First-principles data

| Compound | Space group | System | Functional | Remark | Result | experiment |
|---|---|---|---|---|---|---|
| Sr2Bi2Se5 | No. 164 | - | r2SCAN+rVV10 | - | computed minimum direct band gap 0.892 eV | - |
| K2NiF4-type Sr2SnO4 | No. 139 | (110) in-plane biaxial strain of -0.8% | DFT (PBEsol) | - | total energy per atom referenced to zero strain 1.539 meV atom⁻¹; average of the two in-plane principal stresses (tension taken as positive) -1.911 GPa | - |
| ordered Sn0.25Ge0.5Si0.25O2 | No. 65 | -1.5% [100] uniaxial strain, lateral dimensions fixed | DFT (PBEsol) | - | wavenumber of the lowest-lying optical phonon at the Brillouin zone centre (negative if imaginary) 141.7 cm^-1; ε∞ (isotropic average) 4.183; direction-averaged n(0) 2.045 | - |
| YInO3 | No. 148 | at 4.5 GPa | DFT (PBEsol) | - | unit-cell parameter a 5.600 Å; lattice parameter c 14.54 Å; calculated density 6.353 g/cm3; mean nearest-neighbour distance 2.141 Å; ⟨dNN⟩ (In site, 6-fold coordination) 2.188 Å | - |
| Ba2H3NO6 | No. 189 | - | DFT (PBEsol) | without LO-TO splitting | top zone-centre optical mode 3667 cm^-1 | - |
| SiC7 | No. 215 | (001) in-plane biaxial strain of +0.8% | DFT (PBEsol) | without LO-TO splitting | top zone-centre optical mode 1208 cm^-1 | - |
| hexagonal La2O2S | P-3m1 | +1.5% biaxial strain in the (0001) plane | LDA (VWN) | - | computed minimum direct band gap 3.050 eV | - |
| Zr3SSe2Te3 | - | sheet | DFT (PBEsol) | doubtful | work function 5.1 eV | - |
| zinc-blende ZnS | F-43m | - | r2SCAN meta-GGA | - | cell volume per atom 20 Å3/atom | volume 19.09 Å³/atom (diffraction) |
| Li2Ni2CS | No. 99 | - | DFT (PBEsol) | - | cell volume per atom 12 Å3/atom | - |
| In2AlAsSb2 | No. 156 | (0001) in-plane biaxial strain of +2% | DFT-LDA | without LO-TO splitting | top zone-centre optical mode 314 cm^-1 | - |
| A-type Y2O3 | - | - | MACE-MPA-0+D3(BJ) (machine-learned potential) | - | cell volume per atom 14 Å3/atom | Y2O3 (Ia-3): volume 14.90 Å³/atom (295 K, diffraction) |
| MgCdGe2O6 | R3 | on the lattice of MgCdSn2O6 | DFT (PBE) | - | mean nearest-neighbour distance 2.053 Å; ⟨dNN⟩ (Ge site, 6-fold coordination) 2.020 Å | - |
| Pb2SbNbO6 | Amm2 | - | DFT (PBEsol) | - | conduction-band effective mass 0.59 m_0 | - |
| Ge3C | No. 115 | - | DFT (PBE) | doubtful | N(E) within ~0.2 eV of EF 0.101 states/eV per atom | - |
| ordered K1.5Na0.5TeO3 | No. 147 | -3.6% biaxial strain in (0001), no Poisson relaxation | MACE-MPA-0 (machine-learned potential) | - | total energy per atom referenced to zero strain 13.46 meV atom⁻¹; average of the two in-plane principal stresses (tension taken as positive) -3.352 GPa | - |